Simulation summary

At the PET-OMat-S (machine-learned potential) level, Ti3Co4Pt (R-3m) shows an elastic stiffness constant C44 of 52.84 GPa, a Poisson's ratio νH in the Hill approximation of 0.362, a longitudinal acoustic velocity (polycrystalline average) of 5.287 km s⁻¹, a polycrystalline shear wave velocity of 2.460 km s⁻¹ and a Debye temperature from elastic constants of 351.4 K.

According to DFT-r2SCAN, Ag2HgSiSSe3 (No. 8) has a hole conductivity effective mass (directional harmonic mean) of 0.783 m₀ and a median optical transition energy of 4.389 eV.

At the HSE06+D3 level, carbon dioxide-III (No. 64) (+2.25% biaxial strain in the (010) plane, other dimensions held) shows an avg. NN distance rNN of 1.162 Å, a distance from carbon to the closest atom in its first coordination shell of 1.162 Å and a longest C–neighbour distance in the first coordination sphere of 1.162 Å.

According to DFT (LDA), ZnTa4In5 (No. 123) has a calculated Eg of 0.0 eV.

According to HSE06+D3(BJ), TaW3S5Te3 (No. 156) (-2.25% biaxial strain in the (0001) plane, other dimensions held) has a calculated Eg of 0.0 eV.

At the DFT-PBEsol level, Ru2CuAl3 (No. 123) shows a ΔEf of -0.6 eV/atom.

At the DFT-HSE06 level, Hf6C (P-31m) (remark: without LO-TO splitting) shows a maximum zone-center phonon frequency (no LO-TO splitting) of 565 cm^-1.

At the MS1 level, Ni3Cu2Co2 (C2/m) (remark: doubtful: it includes the strain energy of another functional's geometry) shows a ΔEf of 0.0 eV/atom.

According to DFT-HSE06, Cd7BeS6Se2 (No. 156) (-2% biaxial strain in the (11-20) plane) has an average volume per atom of 25 Å^3/atom.

According to r2SCAN+D3(BJ), C2Cl2FNS (No. 19) (+3.6% biaxial strain in the (001) plane, other dimensions held) has a calculated Eg of 4.0 eV.

At the DFT-HSE06 level, Cu4SnSb (No. 99) shows an average DOS within approximately ±0.2 eV of the Fermi level of 0.259 states/eV per atom, a Hill shear modulus of 35.08 GPa, a modulus of elasticity (Hill average) of 93.27 GPa, an elastic stiffness constant C11 of 129.4 GPa, an elastic stiffness constant C12 of 59.94 GPa and an elastic stiffness constant C13 of 70.63 GPa.

At the DFT-r2SCAN level, double perovskite Sr2NiReO6 shows a net spin moment of 0.3 μ_B/atom.

According to WC, MnPd6In (No. 123) has an average DOS within approximately ±0.2 eV of the Fermi level of 0.862 states/eV per atom, a near-EF spin polarization of 2.21 % and a maximum atom-resolved spin moment of 3.630 μ_B.

At the r2SCAN+rVV10 level, WSnSSe2Te (No. 156) shows a ΔEf of -0.2 eV/atom.

According to MACE-MPA-0 (machine-learned potential), CoSnNi6 (No. 123) has a compression modulus of 188 GPa.

At the PET-OMat-S+D3(BJ) (machine-learned potential) level, Rb2PdH6 (No. 225) (+1% biaxial strain in the (001) plane) shows an average volume per atom of 17 Å^3/atom.

At the optPBE-vdW level, Zr2VS4Se2 (No. 156) (at 4 GPa) shows a calculated Eg of 0.0 eV.

According to DFT-HSE06, C2N2Te3 (No. 62) (at 2 GPa) has a calculated min. direct gap of 2.170 eV.

According to r2SCAN+rVV10, MoCo3Si5 (P3m1) has an average DOS within approximately ±0.2 eV of the Fermi level of 0.212 states/eV per atom.

According to DFT-HSE06, iron trigallide (FeGa3) (No. 136) (-1.5% uniaxial strain along [100]) has an average volume per atom of 15 Å^3/atom. In the lab, unstrained FeGa3 (P42/mnm) shows a volume of 16.12 Å³/atom (diffraction).

According to DFT-r2SCAN, MnAu6Ag2 (C2/m) (+1.2% biaxial strain in the (100) plane) has a longest Ag–neighbour distance in the first coordination sphere of 2.992 Å and an ε⊥ (normal to the (100) plane) of -1.352 %.

At the DFT-HSE06 level, RbSbTe2 (No. 160) shows an average volume per atom of 37 Å^3/atom.

At the PET-OMat-S+D3(BJ) (machine-learned potential) level, La2O3 (Pnma) (+1% biaxial strain in the (100) plane, other dimensions held) shows a strain energy Es of 2.333 meV per atom and a half-trace of the in-plane stress tensor (compression negative) of 2.368 GPa.

According to HISS, FeCoRuGe (No. 156) (P3m1 order with 67% unlike pairs) has a net spin moment of 1.3 μ_B/atom. Experiment gives FeCoRuGe (F-43m) a saturation moment per atom of 1.25 μB (5 K, isothermal magnetisation).

According to DFT-r2SCAN, TiNi4Pt (No. 216) (at 10 GPa) has a reflectivity R(λ = 589 nm) of 65.20 %, a n at 589 nm of 3.328, an extinction coefficient at 589 nm of 4.418, a n at 193 nm of 1.011 and an extinction coefficient at 193 nm of 2.071.

According to r2SCAN+rVV10, HfSTe (No. 11) has a relative energy vs. the R-3m polymorph of -9.59 meV per atom.

According to PET-MAD-S 1.6 (machine-learned potential), CsLiHgTe2 (No. 119) has an average volume per atom of 34 Å^3/atom.

At the DFT-r2SCAN level, Y2Au2ZnHg2 (No. 2) (P-1 order with 75% unlike pairs) shows an average volume per atom of 22 Å^3/atom.

According to r2SCAN+D3(BJ), ZrTi4Se10 (No. 164) (at 1 GPa) has a ΔV/V of -2.902 %.

According to HSE06+BSE, potassium cyanide (KCN) (No. 9) (at 1 GPa) has an exciton binding energy (lowest direct state) of 2.807 eV, a spectral position of the lowest-energy bright exciton of 4.087 eV, a reflectivity R(λ = 589 nm) of 5.275 % and a n at 589 nm of 1.596. When KCN (Fm-3m) at ambient pressure is measured, the refractive index is 1.41 (single crystal, at 589 nm, 298 K).

According to BEEF-vdW, TaPt2Ni (No. 139) (+2% uniaxial strain along [001]) has an average volume per atom of 15 Å^3/atom.

At the DFT-r2SCAN level, Ga2SeSTe (No. 9) (+1.5% shear strain between [010] and [001]) shows an E_onset (α = 10 μm⁻¹) of 2.874 eV, a reflectivity R(λ = 589 nm) of 23.59 %, a n at 589 nm of 2.889, an extinction coefficient at 589 nm of 0.000, a n at 193 nm of 1.989 and an extinction coefficient at 193 nm of 1.983.